Calculations on Li2LaSbTe4 (C2) with r2SCAN with spin-orbit coupling yield a Rashba coupling strength α_R at the bottom of the conduction band in r2SCAN of 0.72 eV Å, a fraction of the CBM spin texture along a single axis (r2SCAN) of 60 %, a r2SCAN overall share of conduction-band-edge spins along a single axis of 54 % and a valley splitting Δ_v of the valence band edge at the r²SCAN level of 0.000 meV. With PBEsol, we obtain for Zr2SiN (P63/mmc) a formation energy from the elements of -1.29 eV/atom. Calculations on Cs2TlBiF6 (I4/m) with r2SCAN+rVV10 yield a V/N of 22.4 Å³/atom. As measured, Cs2TlBiF6 (Fm-3m) has a volume of 23.01 Å³/atom (diffraction). Calculations on cubic KClO4 (F-43m) with r2SCAN+rVV10 yield a magnetization M of 0.00 μ_B/atom. With r2SCAN, we obtain for FePS (P21/c) a mass density of 4.99 g/cc, an E_compound − E_competing phases of -22 meV atom⁻¹ and an energy of cohesion of 4.17 eV/atom. In the lab, FePS (P21/c) shows a density of 4.84 g/cm³ (arsenopyrite type, 298 K, X-ray density). Calculations on wurtzite ZnO (P63mc) with an optimally tuned hybrid with spin-orbit coupling yield a theoretical E_gap of 3.24 eV. Measurements on it find a band gap of 3.3 eV (adamantine, 300 K). With PBE, we obtain for full-Heusler Ru2TiGe (wavelength: 633, thickness: 10) a reflectivity R(λ = 633 nm) of 57 %, a plasmonic FOM (−Re ε/Im ε) at 633 nm of 0.00, a perceptual lightness L* of 81, a color coordinate a* of 0.00, a CIELAB b* of -1 and a CIE 1976 a,b chroma of 1. Calculations on CsBa2AsH2 (P-3m1) with HSE06 yield a theoretical E_gap of 1.85 eV. Calculations on Y6MoO12 (R-3) with r2SCAN yield a V/N of 13.5 Å³/atom. Calculations on K6PdTe2 (P-6) with r2SCAN, of the electrons alone yield a birefringence δ of 0.272 and an index of refraction (n) of 2.209. Calculations on rock-salt SnSb with isotropic Eliashberg theory in PBEsol yield a T_c (isotropic Migdal–Eliashberg) of 1.6 K. Experimentally, SnSb (phase not stated) has a superconducting temperature of 2.3 K. Calculations on YRh6Si4 (P-6m2) with isotropic Eliashberg theory in PBEsol yield a T_c (isotropic Migdal–Eliashberg) of 0.0 K. Calculations on PbBrCl (P3m1) with rev-vdW-DF2 yield a mass density of 5.38 g/cc and an E_compound − E_competing phases of 64 meV atom⁻¹. With r2SCAN, from the optical spectrum, we obtain for Nb2CS2 (R-3m) a ħω_p (Drude) of 3.98 eV. Calculations on CsNaTiO3 (I4mm) with r2SCAN yield a V/N of 15.1 Å³/atom. Calculations on Zr2BTe (P63/mmc) with PBE, from the Fermi surface yield a ⟨ω_p⟩ of 3.76 eV.